Q: What does HSE06 give for Ba2SrY3Ag3Ga3 (Imm2)?
A: The computed E_gap is 0.00 eV.

Task: estimate the PBEsol+DMFT result for KCdCrBr6 (P312).
Answer: computed E_gap 1.85 eV

Task: estimate the HSE06 result for La4Bi3Te (P2/c) (biaxial ε_∥ = -1%, (100) plane).
Answer: computed E_gap 0.00 eV

Task: estimate the mTASK result for Nb4Al3 (I4/mmm) (biaxial ε_∥ = +3%, (001) plane).
Answer: computed E_gap 0.00 eV

Q: What does HSE06 give for Ti3Pt12Cu (P4/mmm)?
A: The computed E_gap is 0.00 eV.

Q: What does HSE12s give for AuIn2 (I4/mcm)?
A: The computed E_gap is 0.00 eV.
Experimentally, AuIn2 (Fm-3m) has a band gap of 0 eV (a metal, no gap).

Q: What does r²SCAN give for MnTiVO4 (Cm) (remark: not the ground state)?
A: The computed E_gap is 0.00 eV.

Task: estimate the HSE06 result for hexagonal dipalladium silicide (+1.5% [11-20] uniaxial strain, lateral dimensions fixed).
Answer: computed E_gap 0.00 eV
In the lab, unstrained Pd2Si (P-62m) shows a band gap of 0 eV (a metal, no gap).

Q: What does SCAN give for As2SO2 (P1) (P1-ordered, unlike-pair fraction 67%)?
A: The computed E_gap is 3.20 eV.

Q: What does r²SCAN give for Ba2PtFeZn6 (Fm-3m) (at 8 GPa)?
A: The computed E_gap is 0.00 eV.

Task: estimate the r2SCAN50 result for ScYAl2N4 (Cmmm) (at 6 GPa).
Answer: computed E_gap 4.70 eV

Q: What does PBEsol+SOC give for U3RuRh2Sn3 (P-6) (+1.5% biaxial (0001) strain at constant perpendicular cell length)?
A: The computed E_gap is 0.00 eV.

Task: estimate the HSE06 result for Ta2MoOs (Fm-3m) (+4.5% biaxial (111) strain at constant perpendicular cell length).
Answer: computed E_gap 0.00 eV

Task: estimate the HSE06 result for ordered LiAlSe0.5S1.5 (P1).
Answer: computed E_gap 4.38 eV

Q: What does r²SCAN give for CoAu7 (Fm-3m) (remark: not the ground state)?
A: The computed E_gap is 0.00 eV.

Q: What does r2SCAN+D3(BJ) give for C2H2N2O (Pnma)?
A: The computed E_gap is 4.26 eV.